{"compound": "tetradymite-type Sb2SeTe2", "space_group": "R-3m", "system": "W substituting for Sb, 1 in 14", "method": "r2SCAN+rVV10", "lattice parameter along the a axis [Å]": 4.199, "unit cell dimension c [Å]": 30.23, "⟨d_NN⟩ (dopant site, 6-fold coordination) [Å]": 2.715, "volumetric strain based on volume per atom [%]": -1.313}
{"compound": "ordered CdS0.8Se0.2(100)", "space_group": "I-4, No. 82", "system": "film thickness 13.9 Å", "method": "DFT (LDA)", "remark": "doubtful: it includes the strain energy of another functional's geometry", "surface energy [J/m^2]": 0.86}
{"compound": "U3O8 (triuranium octoxide)", "space_group": "P-62m, No. 189", "method": "MACE-MPA-0 (machine-learned potential)", "volume per atom [Å3/atom]": 15.4, "lab value": "U3O8 (C222): volume = 15.08 Å³/atom (diffraction)"}
{"compound": "Cu5Si (pentacopper silicide)", "space_group": "P-62m, No. 189", "method": "DFT-PBEsol", "calculated E_gap [eV]": 0.00}
{"compound": "CaZr2Pd9", "space_group": "P4/mmm", "system": "neutral Pd vacancy (site 3 of 4), 24-atom cell", "method": "DFT-r2SCAN", "average nearest-neighbor outward relaxation at the defect site [Å]": -0.034, "largest atomic shift in the host crystal [Å]": 0.060}
{"compound": "ZrRh8Sb2", "space_group": "Immm", "system": "(001) surface, 12.1 Å film", "method": "HSEsol", "electronic density of states near the Fermi level (within about 0.2 eV) [states/eV per atom]": 0.677}
{"compound": "Cu2ZnSiS4 (copper zinc silicon sulfide)", "space_group": "Pmn2_1, No. 31", "system": "substitutional oxygen impurity at the sulfur site (O(S)) (site 2 of 3), site fraction 1/16", "method": "DFT-HSE06", "energy of substitution [eV]": -1.50}
{"compound": "K4GaBr5", "space_group": "I4", "system": "neutral Br vacancy (5-fold site), 30-atom cell", "method": "SCAN+rVV10", "total spin magnetic moment of the cell [Bohr magnetons]": 0.999, "maximum site-projected spin moment [Bohr magnetons]": 0.166}
{"compound": "YZn2Ga2", "space_group": "I4/mmm, No. 139", "method": "r2SCAN+D3(BJ)-ATM", "volume per atom [Å3/atom]": 17.7}
{"compound": "InGaAl2P4", "space_group": "I-42m, No. 121", "system": "substitutional tin impurity at the aluminum site (Sn(Al)), site fraction 1/16", "method": "DFT (LDA)", "remark": "doubtful: it includes the strain energy of another functional's geometry", "energy of substitution [eV]": 2.01}
{"compound": "MgIrP(100)", "space_group": "Pnma, No. 62", "system": "film thickness 6.4 Å", "method": "DFT (LDA)", "electronic density of states near the Fermi level (within about 0.2 eV) [states/eV per atom]": 0.494}
{"compound": "1T-tantalum disulfide", "system": "substitutional sodium impurity at the tantalum site (Na(Ta)), 11.1% Na-doped", "method": "r2SCAN+rVV10", "lattice parameter along the a axis [Å]": 3.443, "unit cell dimension c [Å]": 5.873, "⟨d_NN⟩ (dopant site, 6-fold coordination) [Å]": 2.626, "volumetric strain based on volume per atom [%]": 3.252}
{"compound": "TaNi5PdAl", "space_group": "P4/mmm, No. 123", "method": "DFT-PBEsol", "volume per atom [Å3/atom]": 12.0}
{"compound": "HfVSnS6", "space_group": "Cm", "system": "sheet, 2 layers", "method": "r2SCAN+D3(BJ)", "ionization potential [eV]": 6.42}
{"compound": "HfAg3", "space_group": "P4/nmm", "method": "optB88-vdW", "electronic density of states near the Fermi level (within about 0.2 eV) [states/eV per atom]": 0.362}
{"compound": "Cd2Hg4Zn6Te5Se7", "space_group": "C2", "method": "DFT-PBEsol", "volume per atom [Å3/atom]": 27.6}
{"compound": "LaTaO4", "space_group": "I41/a", "method": "DFT-r2SCAN", "volume per atom [Å3/atom]": 14.1, "lab value": "LaTaO4 (Cmc21): volume = 13.70 Å³/atom (diffraction)"}
{"compound": "La2AuCu4Si3", "space_group": "C222, No. 21", "system": "substitutional gallium impurity at the silicon site (Ga(Si)) (4-fold site), site fraction 1/9", "method": "DFT-r2SCAN", "electronic density of states near the Fermi level (within about 0.4 eV) [states/eV per atom]": 0.411}
{"compound": "Mo2SSeTe2", "space_group": "C2/m, No. 12", "system": "2D slab, 1-layer", "method": "PET-MAD-S 1.6+D3(BJ) (machine-learned potential)", "formation enthalpy [eV/atom]": -0.48}
{"compound": "TaW2Mo(010)", "space_group": "Immm, No. 71", "system": "film thickness 8.9 Å", "method": "PET-OMat-S (machine-learned potential)", "surface energy [J/m^2]": 2.99}
{"compound": "ScNbPd14", "space_group": "P4/mmm, No. 123", "system": "neutral missing palladium atom (v(Pd)) (site 1 of 5), 32-atom supercell, referenced to the pure elements", "method": "MACE-MPA-0 (machine-learned potential)", "formation enthalpy [eV]": 1.14}
{"compound": "KNbO3 (potassium niobate)", "space_group": "Pm, No. 6", "system": "substitutional lanthanum impurity at the potassium site (La(K)), site fraction 1/6", "method": "DFT-r2SCAN", "remark": "doubtful: it includes the strain energy of another functional's geometry", "energy of substitution [eV]": -3.37}
{"compound": "SrPdSn3", "space_group": "I4mm, No. 107", "system": "substitutional calcium impurity at the strontium site (Ca(Sr)), site fraction 1/5", "method": "optB88-vdW", "remark": "doubtful: it includes the strain energy of another functional's geometry", "energy of substitution [eV]": 0.54}
{"compound": "Ti5B2Se", "space_group": "I4/mcm, No. 140", "method": "DFT-r2SCAN", "electronic density of states near the Fermi level (within about 0.4 eV) [states/eV per atom]": 0.996}
{"compound": "Sc6AlSn", "space_group": "P4/mmm, No. 123", "system": "substitutional antimony impurity at the tin site (Sb(Sn)), site fraction 1/4", "method": "DFT-r2SCAN", "electronic density of states near the Fermi level (within about 0.4 eV) [states/eV per atom]": 1.450}
{"compound": "ordered CdSe0.8Te0.2", "space_group": "I-4, No. 82", "system": "neutral native tellurium interstitial (Te(i)), calculated in a cell of 30 atoms", "method": "DFT-HSE06", "calculated maximum bandgap in the neighbourhood of the Fermi energy [eV]": 1.175, "calculated gap between the highest occupied and lowest unoccupied levels [eV]": 1.175, "lab value": "CdSe0.8Te0.2 (alloy, P63mc): band gap = 1.56 eV (film, optical absorption)"}
{"compound": "FeAlO4", "space_group": "I4_1md, No. 109", "system": "neutral missing oxygen atom (v(O)) (next to 2 Al and 1 Fe), 36-atom supercell, referenced to the pure elements", "method": "DFT-PBEsol", "remark": "not the ground state", "formation enthalpy [eV]": 1.51}
{"compound": "Cs2BaI4", "space_group": "C2/m", "system": "(010) surface, 12.7 Å film", "method": "DFT-r2SCAN", "ionization potential [eV]": 5.62}
{"compound": "LaCrOSe2", "space_group": "C2/m", "system": "(010) surface, 3.9 Å film", "method": "DFT-HSE06", "remark": "doubtful", "calculated E_gap [eV]": 0.63}
{"compound": "δ-Al3Ni2(11-20)", "space_group": "P-3m1, No. 164", "system": "film thickness 8.0 Å", "method": "DFT (LDA)", "remark": "doubtful: it includes the strain energy of another functional's geometry", "surface energy [J/m^2]": 1.96}
{"compound": "LaCoPdP2", "system": "(110) film, about 8 Å thick ({100} on the underlying tetragonal axes), with Ni for the outermost Co", "method": "DFT-PBEsol", "average nearest-neighbor distance [Å]": 2.434, "thickness t measured between outermost atomic centres [Å]": 6.362, "distance from a substituted site to the nearest host atom in the film [Å]": 2.244}
{"compound": "Ge7SbSi16", "space_group": "P-3m1, No. 164", "system": "pair in the far arrangement", "method": "DFT-HSE06", "calculated maximum bandgap in the neighbourhood of the Fermi energy [eV]": 0.572, "calculated gap between the highest occupied and lowest unoccupied levels [eV]": 0.000}